Simulation summary

Compound & Space group & System & Theory & Mean atomic volume [Å3/atom] & observed \\
\hline
BiSbSe$_2$Te & #160 & - & DFT (LDA) & 28 & - \\
Sn3GeSe4 & P4/mmm & - & DFT-PBEsol & 25 & - \\
Sn3C2Ge & P3m1 & - & DFT (LDA) & 19 & - \\
SnGeSe2 & P4mm & - & rVV10 & 27 & - \\
CdHgCl$_2$Br$_2$ & #6 & - & PET-OMAD-S+D3(BJ) (machine-learned potential) & 26 & - \\
W$_3$Nb$_3$PtAg & #47 & - & DFT-r2SCAN & 17 & - \\
TiCr$_2$Ge$_6$ & #21 & (001) biaxial strain, ε = -1.5% & DFT-PBE & 15 & - \\
Mo$_3$Ga & #65 & - & DFT-PBE & 16 & Mo3Ga (Pm-3n): volume = 15.06 Å³/atom (30 K, diffraction) \\